DFT results

- Ti5CuAl4 in P4/mmm, neutral Cu-on-Ti antisite (site 2 of 3), 40-atom cell, from the pure elements: PET-OMat-S (machine-learned potential) defect formation enthalpy ΔHf 0.67 eV
- BaMnFeP₂ in I4̄m2, (100) face, 7.6 Å thick: r2SCAN meta-GGA γ_surf 0.92 J/m²
- SnSSe in P6₃mc: HSE06+D3(BJ) calculated widest band gap in the vicinity of the Fermi level 1.409 eV, calculated electronic gap between occupied and empty levels 1.409 eV; vs expt.: SnSSe (alloy, P-3m1): band gap 1.59 eV (nanostructure, diffuse reflectance)
- BaCaSb in P4/nmm, (100) face, 4.9 Å thick: MACE-MPA-0 (machine-learned potential) γ_surf 0.23 J/m²
- La₅ZnPb₃ in P6₃/mcm, neutral Pb-on-Zn antisite defect, 36-atom supercell: r2SCAN meta-GGA average outward movement of the atoms coordinating the defect site 0.017 Å, maximum atomic displacement in the host lattice 0.053 Å
- ZrCoSi₃ in Cmmm, neutral Si vacancy defect (site 3 of 3), 50-atom supercell: r2SCAN meta-GGA N(E) within ~0.4 eV of EF 0.358 states/eV per atom
- RuRh₂ in P3̄m1, (112̄0) face, 6.7 Å thick: PET-MAD-S 1.6 (machine-learned potential) γ_surf 2.76 J/m²
- Mn₃Ga in Pm3̄m: DFT (PBEsol) total magnetic moment per atom 1.07 Bohr magnetons per atom; vs expt.: Mn3Ga (D0_22, I4/mmm): saturation moment per atom 0.1 μB
- MgTa2O6 in P42/mnm: mTASK calculated widest band gap in the vicinity of the Fermi level 4.138 eV, calculated electronic gap between occupied and empty levels 4.138 eV; vs expt.: optical gap 4.28 eV (at an unstated temperature, from the absorption edge in transmission, on a single crystal)
- GdCrO4 in I41/amd, (110) surface, 7.6 Å film: r2SCAN meta-GGA spin polarization ratio near the Fermi energy 100 %, maximum atom-resolved spin moment 6.763 μ_B
- BaGa₂Si₂ in Cmcm, (110) face, 11.9 Å thick: HSE06 hybrid DFT calculated VBM–CBM gap 0.00 eV
- La₃YO₆ in R3̄, substitutional P on the O site (site 1 of 2), 1-in-24 replacement: DFT (PBEsol) net spin magnetisation per cell 1 μ_B, maximum atom-resolved spin moment 0.471 μ_B